At the HSE06 level, trigonal Co₂SiSn₂ (P3̄m1) shows an average volume per atom of 17 Å³/atom.
At the PET-OMat-S+D3(BJ) (machine-learned potential) level, chalcopyrite lithium selenogallate shows a bulk modulus K of 41 GPa.
At the MACE-MPA-0+D3(BJ) (machine-learned potential) level, triclinic Ga₂SSeTe₂Zn (P1) (-3% biaxial strain in the (100) plane) shows a strain energy per atom of 11.25 meV/atom and a mean in-plane stress σ_∥ (positive = tensile) of -2.349 GPa.
According to vdW-DF3-opt1, rhombohedral AsBiSe₃ (R3m) has a m_h* (harmonic average over directions) of 0.301 mₑ.
At the PET-OMAD-S (machine-learned potential) level, coesite (silicon dioxide) (C2/c) shows an average volume per atom of 12 Å³/atom. Measurements on it find a volume of 11.39 Å³/atom (diffraction).
At the HSE06 level, tetragonal Al₅MoSc₂ (I4mm) shows an electronic density of states near the Fermi level (within about 0.2 eV) of 0.341 states/eV per atom.
At the r²SCAN+rVV10 level, monoclinic Ag₂CdSSnTe₃ (Cm) (-3% uniaxial strain along [010]) shows an average volume per atom of 30 Å³/atom.
At the HSE06 level, SrClBr (R-3m) shows a computed bandgap of 5.8 eV.
According to SevenNet-l3i5 (machine-learned potential), tetragonal Ag₂MgSe₄Sn (P4̄2m) has a bulk modulus K of 44 GPa.
According to HSE06, monoclinic Pb₃Te₄Zn (C2/m) has a computed bandgap of 0.4 eV.
According to OFR2, NbCrMo (Imma) has a ΔE_f of 0.1 eV atom⁻¹.
At the r²SCAN+rVV10 level, CsKFeGeTe4 (I222) shows a highest spin moment of any atom of 3.510 μB and a K₂FeGeTe₄–Cs₂FeGeTe₄ mixing energy (I4̄2m endmembers as reference) of 12.26 meV/atom.
According to WC, orthorhombic CuNbNiRu (Pmmm) has an average Fermi velocity of 3.739 10⁵ m/s.
At the HSE06 level, cubic F₆InY (Fm3̄m) shows a computed minimum direct band gap of 8.278 eV.
According to PBEsol, tetragonal AgBiOTe (P4/nmm) has an average volume per atom of 21 Å³/atom.
At the PET-OMat-S (machine-learned potential) level, tetragonal Al₃AsP₂ (I4̄m2) (remark: without LO-TO splitting) shows a highest-frequency Γ mode without LO–TO splitting of 432 cm-1.
According to PBEsol, ZnS (P63mc) (+3% biaxial strain in the (0001) plane) has a lowest zone-center optical phonon frequency (negative if imaginary) of 17.95 cm-1, a mean clamped-ion dielectric constant of 6.138, a static refractive index n(0) averaged over directions of 2.478 and a linear birefringence (e-ray index minus o-ray index) of -0.048. In the lab, unstrained ZnS (phase not stated) shows an electronic permittivity of 5.07 (square of refractive index, labelled sodium D line). In the lab, unstrained ZnS (sphalerite, F-43m) shows a refractive index of 2.35 (at 589 nm). In the lab, unstrained ZnS (wurtzite, P63mc) shows a size of the birefringence of 0.004 (single crystal, at 1400 nm).
At the r2SCAN level, orthorhombic AsCdPSi (I2₁2₁2₁) (on the lattice of ZnSiAsP) shows a lowest zone-center optical phonon frequency (negative if imaginary) of 38.48 cm-1, a mean clamped-ion dielectric constant of 10.19 and a static refractive index n(0) averaged over directions of 3.192.
According to HSE06, monoclinic IrRuSi₄Ti₄ (C2/m) has a ΔE_f of -0.9 eV atom⁻¹.
According to r²SCAN+SOC, orthorhombic CuNbNi₆ (Cmmm) (-3% biaxial strain in the (001) plane) has an average volume per atom of 11 Å³/atom.
According to PBEsol, monoclinic BaF₁₀La₂Sr (C2) has a ΔE_f of -4.0 eV atom⁻¹.
According to PBEsol, orthorhombic As₂CaSrZn (Cmc2₁) (+0.8% biaxial strain in the (100) plane) (remark: without LO-TO splitting) has a highest-frequency Γ mode without LO–TO splitting of 252 cm-1.
According to WC, tetragonal Co₂Si₂Y (I4/mmm) (on the lattice of YAu2Si2) has an electronic density of states near the Fermi level (within about 0.2 eV) of 0.669 states/eV per atom, a spin polarization ratio near the Fermi energy of 20.39 % and a highest spin moment of any atom of 0.593 μB.
According to PBEsol, cubic Mn₄ScZr (F4̄3m) has a density ρ of 7.248 g cm⁻³, a nearest-neighbor distance averaged over all atoms of 2.573 Å, a length of lattice vector a of 6.884 Å and an average Sc-site bond length (16 nearest neighbors) of 2.886 Å.
At the r²SCAN+rVV10 level, tetragonal CoFe₂Mn₂Ni (P4mm) shows a total magnetic moment per atom of 2.6 μB/atom.
At the LDA level, tetragonal F₄Rb₂V (I4/mmm) (+0.5% biaxial strain in the (001) plane) shows a total magnetic moment per atom of 0.0 μB/atom.
According to HSE06, rhombohedral Cd₃Mg₂SeTe₄ (R3m) (+1.6% biaxial strain in the (10-10) plane) has a computed bandgap of 1.4 eV.
At the HSE06 level, monoclinic tritin tetraoxide (P2₁/c) (+3.6% biaxial strain in the (100) plane) shows a computed minimum direct band gap of 3.100 eV.
At the HSE06 level, Cs2MgH4 (I4/mmm) (-1.6% uniaxial strain along [100]) (remark: without LO-TO splitting) shows a highest-frequency Γ mode without LO–TO splitting of 1032 cm-1.
According to r2SCAN, rhombohedral NV₂Zn (R3̄m) has an average volume per atom of 12 Å³/atom.
At the PBEsol level, tetragonal PdV₂ (P4/nmm) (at 6 GPa) shows a lowest zone-center optical phonon frequency (negative if imaginary) of 95.45 cm-1.
At the PBEsol level, trigonal CdHgSe₂ (P3m1) (2 + 2 superlattice) shows an average volume per atom of 29 Å³/atom.